Calculated properties

| Compound | Symmetry | System | Functional | Remark | Result | observed |
|---|---|---|---|---|---|---|
| rhombohedral CdInAlO4 | R3m | [0001] axis strained by +2%, remaining dimensions unchanged | PBE+D3 | doubtful: the differences between the cells may be largely numerical noise or rounding | hole effective mass mh* harmonically averaged over directions 2.873 m₀ | - |
| trigonal InScO3 | P3m1 | - | HSE06 | - | calculated VBM–CBM gap 3.63 eV | - |
| demicheleite-(Cl) (BiSCl) | - | (001) biaxial strain, ε = -0.5% | r2SCAN+D3(BJ) | - | volume per atom 25.7 Å³/atom | unstrained BiSCl (Pnma): volume = 25.79 Å³/atom (diffraction) |
| tetragonal Mg2GeZnS4 | P4mm | - | PBE | - | volume per atom 18.2 Å³/atom | - |
| orthorhombic HgZn4Se4Te | Imm2 | (001) biaxial strain, ε = +1.2% | PBEsol+D3 | - | volume per atom 24.6 Å³/atom | - |
| Ga4Al4NP7 | Cm | - | GFN1-xTB (tight binding) | - | Debye temperature from elastic constants 421.1 K | - |
| monoclinic HfSSe | P2/m | -1% uniaxial deformation along [001] | rev-vdW-DF2 | - | volume per atom 23.5 Å³/atom | - |
| rhombohedral Pb2ZrSnO6 | R3m | - | CHGNet 0.3.0+D3(BJ) (machine-learned potential) | - | volume per atom 14.4 Å³/atom | - |
| monoclinic KCu3S2 | C2/m | - | HSE03 | - | calculated VBM–CBM gap 1.38 eV | band gap = 1.46 eV (powder, UV-vis absorption) |
| Co3PdSi4 | R3 | - | PBEsol | - | cell parameter a 6.324 Å; c-axis length 7.874 Å; ρ_calc 7.225 g cm⁻³; average nearest-neighbor distance 2.331 Å; shortest bond length from Si to its first coordination sphere 2.320 Å; longest Si bond length in the first coordination shell 2.918 Å | - |
| monoclinic GaAlO3 | Cm | (001) biaxial strain, ε = -0.75% | PBE0@PBE | - | calculated VBM–CBM gap 5.80 eV | GaAlO3 (alloy, R-3c): band gap = 6.45 eV (film, XPS energy-loss onset) |
| CuGaW2O8 | P2 | - | WC | - | calculated direct band gap 0.622 eV | - |
| wurtzite GaAs | P6_3mc | - | PBE | - | compression modulus 60 GPa | GaAs (F-43m): bulk modulus = 75.4 GPa (single crystal, 298 K, from single-crystal elastic constants) |
| tetragonal K2ZrMoO6 | P4/mmm | external pressure of 6 GPa | PBE | - | calculated VBM–CBM gap 0.00 eV | - |
| trigonal GeSn5 | P3m1 | -3% uniaxial deformation along [0001] | RPBE | - | volume per atom 35.5 Å³/atom | - |
| rock-salt LiCl | Fm-3m | -1% uniaxial strain along [111] | GW (G0W0 from LDA) | - | calculated direct band gap 8.950 eV | unstrained LiCl (Fm-3m): band gap = 9.4 eV |